DFT results

Task: estimate the PBEsol result for LaSO (space group No. 64).
Answer: volume 18.9 Å³/atom
When it is measured, the volume is 19.43 Å³/atom (diffraction).